{"formula": "Mn₄HgO₈", "sg": "C2/m", "case": "lattice fixed to that of Mn₄ZnO₈", "xc": "DFT-PBE", "largest single-site spin moment (m_max) [Bohr magnetons]": 3.265}
{"formula": "dilithium manganese silicate", "sg": "Fmm2", "xc": "DFT-r2SCAN", "largest single-site spin moment (m_max) [Bohr magnetons]": 4.349}
{"formula": "Bi₂CrMnO₆", "sg": "C2/c", "xc": "DFT-r2SCAN", "largest single-site spin moment (m_max) [Bohr magnetons]": 3.750}
{"formula": "CoZnO₂", "sg": "Cm", "xc": "SCAN", "largest single-site spin moment (m_max) [Bohr magnetons]": 2.525}
{"formula": "HgV₂P₄O₁₄", "sg": "P-1", "case": "biaxial ε∥ = -2%, (010) plane", "xc": "AM05", "largest single-site spin moment (m_max) [Bohr magnetons]": 1.472}
{"formula": "EuAgBi", "sg": "P6₃/mmc", "case": "biaxial ε∥ = +3%, (0001) plane", "xc": "DFT-PBEsol", "largest single-site spin moment (m_max) [Bohr magnetons]": 6.597, "E(ε) − E(0) [meV atom⁻¹]": 16.30, "mean biaxial stress (tension positive) [GPa]": 3.123}
{"formula": "AgFeO2", "sg": "Cmcm", "xc": "DFT-r2SCAN", "largest single-site spin moment (m_max) [Bohr magnetons]": 3.886}
{"formula": "CsLiCoF₄", "sg": "P2₁/c", "xc": "DFT-r2SCAN", "largest single-site spin moment (m_max) [Bohr magnetons]": 2.710}
{"formula": "low-temperature 2H-barium manganese trioxide", "xc": "DFT-PBE", "largest single-site spin moment (m_max) [Bohr magnetons]": 2.658, "experiment": "ordered moment = 1.31 μB (for Mn, at 1.7 K, by neutron diffraction, on a powder)"}
{"formula": "Nb₃VO₈", "sg": "Cmmm", "case": "[010] axis strained by -3%, remaining dimensions unchanged", "xc": "DFT-r2SCAN", "remark": "not the ground state; doubtful: the result may have an error that comes from the set-up or the analysis", "largest single-site spin moment (m_max) [Bohr magnetons]": 1.676}
{"formula": "NaCr8O13", "sg": "R-3", "xc": "PBE+U", "largest single-site spin moment (m_max) [Bohr magnetons]": 2.910}
{"formula": "BaSr₂VO₅", "sg": "I4/mcm", "xc": "PBE+U", "largest single-site spin moment (m_max) [Bohr magnetons]": 0.950}